formula & symmetry & system & functional & remark & result & experiment \\
\hline
CdSiN2 & I-42d & external pressure of 15 GPa & PBEsol & - & cell volume per atom 11 A^3/atom & - \\
BiHfTi2 & P4/mmm & - & MS-B86bl & - & average DOS within approximately ±0.2 eV of the Fermi level 1.115 states/eV per atom; mean Fermi velocity ⟨v_F⟩ 2.455 10⁵ m/s & - \\
MoW4Ta & P-3m1 & - & MACE-MPA-0 (machine-learned potential) & - & lowest zone-center optical phonon frequency (negative if imaginary) 147.0 1/cm & - \\
coesite (SiO2) & C2/c & +1% biaxial strain in the (010) plane, other dimensions held & HSE06 & - & theoretical minimum direct band gap 7.677 eV & unstrained SiO2 (P42/mnm): optical gap 8.75 eV (single crystal, 290 K, optical absorption threshold) \\
YLiTe2 & P4/mmm & - & PBEsol & - & Debye temperature from elastic wave velocities 240.4 K & - \\
AlSiO3 & P-31m & - & PBEsol & - & cell volume per atom 11 A^3/atom & - \\
Hg2Ga2S3Se & Cm & on the lattice of In2Ga2S3Se & rVV10 & - & theoretical band gap 0.0 eV & - \\
ScInTe3 & P21/m & - & r2SCAN & doubtful & orientationally averaged electronic relative permittivity ε_r,∞ 8.614; long-wavelength refractive index n_∞ averaged over polarisation directions 2.935 & - \\
In5P2Bi3 & I-4m2 & - & r2SCAN & - & lowest zone-center optical phonon frequency (negative if imaginary) 21.21 1/cm & - \\
ZnAt2 & P-3m1 & - & PET-MAD-S 1.6+D3(BJ) (machine-learned potential) & - & E_form -0.6 eV per atom & - \\
Mo4W3Ta & Pmmm & in the unit cell of TaV3Mo4 & r2SCAN & - & bulk resistivity at room temperature 4 μΩ-cm & - \\
Al2TaTi & P2/m & - & HSE06 & - & average DOS within approximately ±0.2 eV of the Fermi level 0.569 states/eV per atom; mean Fermi velocity ⟨v_F⟩ 3.368 10⁵ m/s & - \\